AgZnF3 (Pm-3m): theory against experiment

Volume: calculated: SCAN 12.49 Å³/atom; hybrid DFT (HSE06) 13.07 Å³/atom; DFT (r2SCAN) 12.65 Å³/atom; DFT (LDA) 11.84 Å³/atom; r2SCAN+rVV10 12.46 Å³/atom; PET-MAD-S 1.6 (machine-learned potential) 12.64 Å³/atom; PET-OMat-S (machine-learned potential) 13.51 Å³/atom; DFT-PBEsol 12.68 Å³/atom; DFT-PBE 13.47 Å³/atom | lab: 11.77 Å³/atom (diffraction)
Lattice constant a: calculated: DFT (r2SCAN) 3.984 Å | lab: 3.98 Å (cubic perovskite); 3.972 Å (powder); 3.89 Å (diffraction)